## Co2IrNi (space group F222)
HSE06 results
calculated VBM–CBM gap: 0.0 eV

## AlPtRuTi (space group P4mm)
PBEsol results
calculated VBM–CBM gap: 0.0 eV

## ordered Hf0.5Ti0.5GeO4 (space group Cmm2), in the HfSnGe2O8 lattice
mBEEF results
calculated VBM–CBM gap: 2.2 eV

## ordered Ti0.5Zr0.5WN2 (space group Amm2)
r²SCAN+SOC results
calculated VBM–CBM gap: 0.0 eV

## SnLiRbCl6 (space group P312), +1.6% (0001) biaxial strain
DD-r²SCANH results
calculated VBM–CBM gap: 6.7 eV

## MgSiSb2 (space group Cm)
HSE06 results
remark: doubtful
calculated VBM–CBM gap: 0.2 eV

## RbO2Cl (space group Cmcm)
HSE06 results
calculated VBM–CBM gap: 4.2 eV

## ordered Al2Se1.5S1.5 (space group P1)
SOGGA results
calculated VBM–CBM gap: 2.0 eV

## AlGa2N3 (space group P3m1), P = 5 GPa
B1WC results
calculated VBM–CBM gap: 3.7 eV
expt.: AlGa2N3 (alloy, P63mc): band gap = 4.09 eV (film, photoluminescence peak)

## ordered Mg0.5Zn0.5S0.25Se0.75 (space group P3m1), under uniaxial strain of +2% in the [11-20] direction
B1WC results
calculated VBM–CBM gap: 2.5 eV

## InAu2Sb (space group Pm)
PBEsol results
calculated VBM–CBM gap: 0.0 eV

## ordered BeHg2Te0.5Se2.5 (space group Cm), -4.5% (001) biaxial strain
HSE06 results
calculated VBM–CBM gap: 0.9 eV